First-principles data

With GGA-PBEsol, we obtain for Co2 Fe3 Ni1 Pt6 (Amm2, no. 38) (at p = 1.5 GPa) a net magnetization of 1.27 μB per atom. Calculations on Al1 Fe1 Ge1 (I4mm, no. 107) with MS1 yield a net magnetization of 0.33 μB per atom. With HSE, we obtain for CaNiPt3S5O3 (Cm) (remark: not the ground state) a net magnetization of 0.15 μB per atom. With GGA-PBEsol, we obtain for Mn4 Pb1 Si3 Sr2 (Amm2, no. 38) (constrained to the Sr2Mn4Si3Ge lattice) a net magnetization of 0.75 μB per atom. With GGA-PBEsol, we obtain for LiOsBi2O6 (R3) (remark: doubtful: the smearing may have much effect on the result) a net magnetization of 0.29 μB per atom. Calculations on MnPtZn2 (P4/mmm) (at 2.5 GPa) with r²SCAN yield a net magnetization of 0.97 μB per atom. With HSE, we obtain for alpha-TiCl3 a net magnetization of 0.25 μB per atom. With HSE, we obtain for Au3 Cr1 (Pm-3m, no. 221) ((001)-plane biaxial strain: -1%) a net magnetization of 1.19 μB per atom. With HSE, we obtain for Cu4As6N12O (I-43m) (at 9 GPa) a net magnetization of 0.17 μB per atom. With HSE, we obtain for Co6 Fe5 Mn1 (Cmmm, no. 65) a net magnetization of 2.44 μB per atom. With LDA+U, we obtain for F2 O1 Pu2 S1 (P-4m2, no. 115) a net magnetization of 1.67 μB per atom. With HSE, we obtain for Co1 Li1 Rb1 Se2 (I-4m2, no. 119) (constrained to the RbLiCdSe2 lattice) a net magnetization of 0.60 μB per atom. With r2SCAN+SOC, we obtain for CsCl-type TiCo a net magnetization of 0.45 μB per atom. With GGA-PBEsol, we obtain for Ge2 Ni2 Np1 (I4/mmm, no. 139) (remark: not the ground state; doubtful) a net magnetization of 0.74 μB per atom. With r²SCAN, we obtain for CsCl-type CoFe ((110)-plane biaxial strain: +4.5%) a net magnetization of 2.44 μB per atom. In experiments on unstrained CoFe (CuZn type, Pm-3m), the saturation moment per atom is 2.35 μB (0 K, ordered state). With r²SCAN, we obtain for Co4 Mo1 Pt1 (F-43m, no. 216) (biaxially strained by +3% in the (001) plane, cell otherwise fixed) (remark: doubtful) a net magnetization of 1.07 μB per atom. With MS-B86bl, we obtain for Co1 Cr1 Pd6 (P4/mmm, no. 123) (remark: not the ground state) a net magnetization of 0.75 μB per atom. Calculations on CaFeAuSi2 (I-4m2) with OFR2 (remark: not the ground state) yield a net magnetization of 0.38 μB per atom. With PBEsol+SOC, we obtain for As1 Se1 U1 (P4/nmm, no. 129) a net magnetization of 0.57 μB per atom. In the lab, it shows a saturation moment per atom of 0.43 μB (4.2 K, spontaneous moment from easy-axis magnetisation). Calculations on K2VCl5Br (I4mm) with vdW-DF2 yield a net magnetization of 0.11 μB per atom. Calculations on hexagonal CsNiF3 (P63/mmc) (spins ferromagnetic) with HSE yield a net magnetization of 0.40 μB per atom. Measurements on CsNiF3 (phase not stated) find a saturation moment per atom of 0.12 μB (4.2 K, not the form ordering near 2.7 K). With OFR2, we obtain for Ga1 Mn1 Pd1 Rh1 (F-43m, no. 216) a net magnetization of 1.11 μB per atom. With GGA-PBEsol, we obtain for Ni4 Pd3 (Immm, no. 71) a net magnetization of 0.56 μB per atom. With HSE, we obtain for Al3 Pd2 U1 (P6/mmm, no. 191) (remark: not the ground state) a net magnetization of 0.43 μB per atom.